How well do first-principles methods describe NaCl-type ErBi?

### Volume
| source | value | notes |
|---|---|---|
| lab | 29.59 Å³/atom | diffraction |
| revTPSS | 29.91 Å³/atom | calculated |
| r2SCAN+rVV10 | 30.05 Å³/atom | calculated |

### Formation energy
| source | value | notes |
|---|---|---|
| lab | -180 kJ/mol, or -0.9328 eV/atom | formation enthalpy, powder, 300 K, direct isoperibolic reaction calorimetry |
| lab | -180 kJ/mol, or -0.933 eV per atom | formation enthalpy, give or take 0.052, at 300 K, by direct isoperibolic calorimetry |
| revTPSS | -0.881 eV/atom | calculated |
| the RPA on formation and cohesion (on r2SCAN's orbitals) | -1.03 eV/atom | calculated |
| r2SCAN+rVV10 | -1.072 eV/atom | calculated |